Computed values

We ran r2SCAN meta-GGA on PbVO<sub>2</sub>H (No. 123) and found that its net magnetization is 0.00 Bohr magnetons per atom. When LaMn<sub>2</sub>GeSi (No. 107) (biaxial ε<sub>∥</sub> = +1%, (001) plane) is calculated with WC, the net magnetization is 0.70 Bohr magnetons per atom. When MnBO<sub>3</sub> (No. 167) is calculated with HSEsol, the net magnetization is 0.80 Bohr magnetons per atom. When Co<sub>6</sub>PtPd (No. 123) (+2.4% [110] uniaxial strain) is calculated with PBEsol+SOC, the net magnetization is 1.38 Bohr magnetons per atom. When Hg<sub>3</sub>Mn<sub>3</sub>Se<sub>2</sub>Te<sub>4</sub> (No. 156) is calculated with HSE06 hybrid DFT, the net magnetization is 1.25 Bohr magnetons per atom. When LuNiF<sub>5</sub> (No. 15) is calculated with DFT (PBEsol), the net magnetization is 0.29 Bohr magnetons per atom. We ran DFT (PBEsol) on FeCo4Ni (P6/mmm) (on the lattice of FeCo4Pt) and found that its net magnetization is 1.66 Bohr magnetons per atom. In experiments on CoFe (Pm-3m), the saturation moment per atom is 2.42 μB (magnetization). When CsCl-type CoFe is calculated with DFT-LDA, the net magnetization is 2.16 Bohr magnetons per atom. We ran DFT (PBEsol) on MnFePtCo (No. 44) and found that its net magnetization is 0.00 Bohr magnetons per atom. When Fe<sub>4</sub>IrPdSi<sub>2</sub> (No. 115) is calculated with HSE06 hybrid DFT, the net magnetization is 1.41 Bohr magnetons per atom. When Fe<sub>4</sub>MnAl<sub>2</sub> (No. 166) (at 2 GPa) is calculated with MS-B86bl, the net magnetization is 1.61 Bohr magnetons per atom. We ran HSE06 hybrid DFT on Ba<sub>2</sub>MnZnO<sub>2</sub>SeS (No. 156) (antiferromagnetic order between adjacent (0001) planes) and found that its net magnetization is 0.00 Bohr magnetons per atom. When Cs<sub>2</sub>NaFeClF<sub>5</sub> (No. 107) is calculated with vdW-DF-cx+U, the net magnetization is 0.50 Bohr magnetons per atom. When orthorhombic MnCoSi is calculated with MS1, the net magnetization is 1.26 Bohr magnetons per atom. When La<sub>2</sub>Mn<sub>3</sub>ZnSi<sub>4</sub> (No. 115) (in the ferromagnetic phase) is calculated with AM05, the net magnetization is 0.66 Bohr magnetons per atom. When Co<sub>7</sub>Sn (No. 225) is calculated with r2SCAN meta-GGA, the net magnetization is 1.45 Bohr magnetons per atom. When lead cobalt tungstate (Pb2CoWO6) (C2/m) is calculated with r2SCAN meta-GGA, the net magnetization is 0.30 Bohr magnetons per atom. We ran OFR2 on BeFe<sub>2</sub>Si (No. 225) and found that its net magnetization is 0.28 Bohr magnetons per atom. We ran r2SCAN meta-GGA on CoAu<sub>3</sub>In<sub>3</sub>Sn (No. 25) (antiferromagnetic order between adjacent (100) planes) and found that its net magnetization is 0.00 Bohr magnetons per atom. We ran r2SCAN meta-GGA on MnZn<sub>3</sub>Te<sub>2</sub>Se<sub>2</sub> (No. 35) (remark: not the ground state) and found that its net magnetization is 0.62 Bohr magnetons per atom. We ran LDA (VWN) on Mg2GdPd (I4/mmm) and found that its net magnetization is 0.00 Bohr magnetons per atom. When Ti2Co3Al (Cmmm) is calculated with r2SCAN meta-GGA, the net magnetization is 0.33 Bohr magnetons per atom. We ran DFT (PBEsol) on MnTiF<sub>6</sub> (No. 2) (biaxial ε<sub>∥</sub> = -1%, (010) plane) and found that its net magnetization is 0.00 Bohr magnetons per atom. When UPt2In (I4/mmm) (+1% biaxial strain in the (001) plane) is calculated with r2SCAN meta-GGA (remark: doubtful), the net magnetization is 0.00 Bohr magnetons per atom.